First-principles data

According to r2SCAN, TiAgLaO₄ in P4/nmm (at 9 GPa) has a volume per atom of 12.6 A^3/atom. In the lab, TiAgLaO4 (P4/nmm) at ambient pressure shows a volume of 13.31 Å³/atom (diffraction).